Simulation summary

Compound & Symmetry & Case & observed & Method & Remark & Result \\
\hline
Ni3SnPbS2 & R-3m & +3% biaxial strain in the (0001) plane, other dimensions held & - & DFT-PBE & - & average DOS within approximately ±0.2 eV of the Fermi level 0.486 states/eV per atom; E$_{strained}$ − E$_{unstrained}$ 13.04 meV atom⁻¹; average in-plane stress (tensile positive) 3.686 GPa \\
CoBi2FeO6 & C2/m & on the lattice of TiBi2FeO6 & - & DFT-PBEsol & - & average DOS within approximately ±0.2 eV of the Fermi level 0.577 states/eV per atom; spin polarization ratio near the Fermi energy -65.96 % \\
η-AuSn$_{4}$ & Ccce & -3.6% biaxial strain in the (100) plane & - & DFT-PBE & - & average DOS within approximately ±0.2 eV of the Fermi level 0.423 states/eV per atom; E$_{strained}$ − E$_{unstrained}$ 20.05 meV atom⁻¹; average in-plane stress (tensile positive) -3.467 GPa \\
Mg2PdAg & P4/mmm & - & - & DFT-PBE & - & average DOS within approximately ±0.2 eV of the Fermi level 0.350 states/eV per atom; ⟨v$_{F}$⟩ 9.587 10⁵ m/s \\
tetragonal Mn$_{2}$Fe$_{2}$PtNi$_{5}$ & P4mm & +0.5% uniaxial strain along [001] & - & r²SCAN+rVV10 & - & average DOS within approximately ±0.2 eV of the Fermi level 0.742 states/eV per atom; spin polarization ratio near the Fermi energy -61.11 %; maximum spin magnetic moment on a single atom 3.658 μB \\
hexagonal NbTaP$_{2}$ & P$\bar{6}$m2 & -2% uniaxial strain along [1-100] & - & DFT-PBE & - & average DOS within approximately ±0.2 eV of the Fermi level 0.165 states/eV per atom; ⟨v$_{F}$⟩ 3.701 10⁵ m/s; E$_{strained}$ − E$_{unstrained}$ 4.385 meV atom⁻¹; axial stress under uniaxial loading (tensile positive) -4.437 GPa \\
face-centered cubic Ir & - & - & shear modulus = 208.88 GPa (A1 (fcc)), Young's modulus = 530 GPa (fcc, 298 K, annealed), C11 = 600 GPa (single crystal, 294 K), C12 = 242 GPa (single crystal, 300 K) & DFT-PBE & - & average DOS within approximately ±0.2 eV of the Fermi level 0.936 states/eV per atom; ⟨v$_{F}$⟩ 7.770 10⁵ m/s; arithmetic mean of the Voigt and Reuss shear moduli 222.6 GPa; modulus of elasticity (Hill average) 551.3 GPa; elastic stiffness constant C$_{11}$ 592.6 GPa; elastic stiffness constant C$_{12}$ 230.8 GPa \\
monoclinic TiWAl$_{6}$ & C2/m & -1.5% uniaxial strain along [010] & - & DFT-r2SCAN & - & average DOS within approximately ±0.2 eV of the Fermi level 0.179 states/eV per atom; E$_{strained}$ − E$_{unstrained}$ 2.123 meV atom⁻¹; axial stress under uniaxial loading (tensile positive) -2.947 GPa \\
tetragonal La$_{6}$ZnInC$_{2}$ & P4/mmm & - & - & DFT (LDA) & - & average DOS within approximately ±0.2 eV of the Fermi level 1.032 states/eV per atom \\
monoclinic TiPtTe$_{4}$ & P2/m & at 4 GPa & - & DFT (LDA) & - & average DOS within approximately ±0.2 eV of the Fermi level 0.642 states/eV per atom \\
face-centered cubic Co & - & - & Young's modulus = 199.7 GPa (β (fcc), 298 K), C11 = 225 GPa (298 K); Co (P63/mmc): shear modulus = 77.47 GPa (polycrystal, averaged literature data, extrapolated to 0 K with empirical linear temperature law) & DFT-PBE & - & average DOS within approximately ±0.2 eV of the Fermi level 1.184 states/eV per atom; ⟨v$_{F}$⟩ 3.708 10⁵ m/s; spin polarization ratio near the Fermi energy -73.46 %; arithmetic mean of the Voigt and Reuss shear moduli 104.9 GPa; modulus of elasticity (Hill average) 271.2 GPa; elastic stiffness constant C$_{11}$ 300.8 GPa \\
hexagonal Mo$_{3}$CrN$_{4}$ & P$\bar{6}$m2 & -0.8% biaxial strain in the (0001) plane & - & optB88-vdW & - & average DOS within approximately ±0.2 eV of the Fermi level 0.505 states/eV per atom \\
Ta2AuCu & Pmmm & - & - & DFT-PBE & - & average DOS within approximately ±0.2 eV of the Fermi level 0.775 states/eV per atom; ⟨v$_{F}$⟩ 4.590 10⁵ m/s \\
InAlNSb & Cm & +2% biaxial strain in the (010) plane & - & DFT-r2SCAN & - & average DOS within approximately ±0.2 eV of the Fermi level 0.215 states/eV per atom \\
IrNi3GeSi3 & Pm & - & - & DFT-PBEsol & - & average DOS within approximately ±0.2 eV of the Fermi level 0.279 states/eV per atom \\
FeCl2 & P42/mnm & - & FeCl2 (hexagonal, R-3m): ordered moment = 4.4 μB (for Fe, neutron diffraction) & LAK & not the ground state & average DOS within approximately ±0.2 eV of the Fermi level 1.192 states/eV per atom; spin polarization ratio near the Fermi energy -100 %; maximum spin magnetic moment on a single atom 3.662 μB \\
tetragonal LiTiO$_{3}$ & P4mm & - & - & DFT-PBE & - & average DOS within approximately ±0.2 eV of the Fermi level 0.525 states/eV per atom \\
tetragonal AgCuSn & I4/mmm & -1% uniaxial strain along [110] & - & DFT-PBE & - & average DOS within approximately ±0.2 eV of the Fermi level 0.335 states/eV per atom; E$_{strained}$ − E$_{unstrained}$ 0.469 meV atom⁻¹; axial stress under uniaxial loading (tensile positive) -0.680 GPa \\
HfRuN2 & P3m1 & - & - & RPBE & doubtful: the cells may differ in a second way, such as a distortion that only some of them made, so their differences needn't come from the stated change & average DOS within approximately ±0.2 eV of the Fermi level 0.353 states/eV per atom \\
tetragonal Mo$_{2}$Pt$_{2}$Cu & I4mm & - & - & DFT-PBE & - & average DOS within approximately ±0.2 eV of the Fermi level 0.596 states/eV per atom \\
tetragonal WNb$_{3}$ & P4/mmm & +0.8% biaxial strain in the (100) plane & - & DFT-PBEsol & - & average DOS within approximately ±0.2 eV of the Fermi level 1.077 states/eV per atom; E$_{strained}$ − E$_{unstrained}$ 1.217 meV atom⁻¹; average in-plane stress (tensile positive) 1.441 GPa \\
trigonal TaMoS$_{2}$Se$_{2}$ & P3m1 & at 6 GPa & - & LDA (VWN) & - & average DOS within approximately ±0.2 eV of the Fermi level 0.460 states/eV per atom \\
TaSe$_{2}$ & - & 2D form & - & PW91 & - & average DOS within approximately ±0.2 eV of the Fermi level 0.597 states/eV per atom \\
hcp Rh & P63/mmc & at 3 GPa & - & DFT-r2SCAN & - & average DOS within approximately ±0.2 eV of the Fermi level 1.607 states/eV per atom; ⟨v$_{F}$⟩ 3.951 10⁵ m/s \\
LaIrSi3 & I4mm & - & - & AM05 & - & average DOS within approximately ±0.2 eV of the Fermi level 0.322 states/eV per atom \\
rhombohedral CuZn & R$\bar{3}$m & +2.25% biaxial strain in the (0001) plane & - & DFT-PBEsol & - & average DOS within approximately ±0.2 eV of the Fermi level 0.281 states/eV per atom; average in-plane stress (tensile positive) 5.150 GPa \\
orthorhombic TlIn$_{3}$SbBi$_{3}$ & Amm2 & +1.5% biaxial strain in the (001) plane & - & DFT-PBE & doubtful & average DOS within approximately ±0.2 eV of the Fermi level 0.372 states/eV per atom \\
B1 ScN & - & - & - & DFT-PBEsol & - & average DOS within approximately ±0.2 eV of the Fermi level 0.031 states/eV per atom \\
tetragonal TiTaW$_{2}$Mo$_{4}$ & P4/mmm & +0.75% biaxial strain in the (001) plane & - & vdW-DF2 & - & average DOS within approximately ±0.2 eV of the Fermi level 0.645 states/eV per atom; E$_{strained}$ − E$_{unstrained}$ 2.336 meV atom⁻¹; average in-plane stress (tensile positive) 2.886 GPa \\
Zn2Mn2SeTe3 & P3m1 & - & - & WC & - & average DOS within approximately ±0.2 eV of the Fermi level 0.324 states/eV per atom; spin polarization ratio near the Fermi energy -7.40 %; maximum spin magnetic moment on a single atom 4.449 μB \\
MnAs & F-43m & - & MnAs (NiAs type, P63/mmc): ordered moment = 3.5 μB (powder, for Mn, 130 K, magnetic form factor extrapolated to zero scattering vector, neutron diffraction) & DFT-PBEsol & - & average DOS within approximately ±0.2 eV of the Fermi level 0.810 states/eV per atom; ⟨v$_{F}$⟩ 4.928 10⁵ m/s; spin polarization ratio near the Fermi energy -4.58 %; maximum spin magnetic moment on a single atom 3.215 μB; relative energy vs. the Pnma polymorph 648.5 meV atom⁻¹ \\
tetragonal Fe$_{4}$CoNi$_{3}$ & I4/mmm & - & - & WC & - & average DOS within approximately ±0.2 eV of the Fermi level 0.818 states/eV per atom; spin polarization ratio near the Fermi energy -42.61 %; maximum spin magnetic moment on a single atom 2.575 μB \\